First-principles data

Within r2SCAN, Pd3P2S8 (P-3m1) (-1.5% biaxial strain in the (0001) plane) is found to have an electron effective mass of 1.09 m0.
InGaAl2N4 (P3m1) ((11-20) in-plane biaxial strain of +2%, no out-of-plane cell relaxation) was studied in PBEsol, where its electron effective mass equals 0.19 m0.
NaMgHCl2 (P2/m) was studied in PW91, where its electron effective mass equals 0.45 m0.
Within PBE+U, Ba3SnTi2O9 (P4/mmm) is found to have an electron effective mass of 0.39 m0.
InGaAl4P6 (C222) ([010] axis strained uniaxially by +1.5%) was studied in GLLB-SC (remark: doubtful), where its electron effective mass equals 0.38 m0.
PbZnTe2 (P3m1) was studied in PBE, where its electron effective mass equals 0.68 m0.
Within PBEsol, cesium sodium yttrium chloride (Cs2NaYCl6) (Fm-3m) is found to have an electron effective mass of 1.33 m0.
YSc3Ga3N7 (I4mm) (same cell size and shape as YSc3In3N7) was studied in PBE (remark: doubtful: a control may not isolate what it is meant to, or may not be quite as described), where its electron effective mass equals 0.27 m0.
defect chalcopyrite zinc indium telluride (under 6 GPa) was studied in PBE+D3(BJ) (remark: doubtful), where its electron effective mass equals 0.22 m0.
Within PBEsol, Ga3ScO6 (R32) is found to have an electron effective mass of 0.31 m0.
Y2Sc2AlN5 (C2/m) was studied in r2SCAN, where its electron effective mass equals 0.30 m0.
Ba4PbSn5O15 (P4/mmm) (+6.75% shear deformation between [100] and [001]) was studied in r2SCAN, where its electron effective mass equals 0.22 m0.
Within LDA, Sn2SSe3 (P-3m1) (at 1.5 GPa) is found to have an electron effective mass of 0.27 m0.
Experiment gives AgCl (Fm-3m) an electron mass of 0.302 m_e. Within r2SCAN, rock-salt silver chloride (Fm-3m) is found to have an electron effective mass of 0.29 m0.
rhombohedral perovskite LAO (+2% equibiaxial strain in (11-20)) was studied in PBEsol, where its electron effective mass equals 0.57 m0.
Ga5As4Sb (I-4m2) was studied in r2SCAN, where its electron effective mass equals 0.04 m0.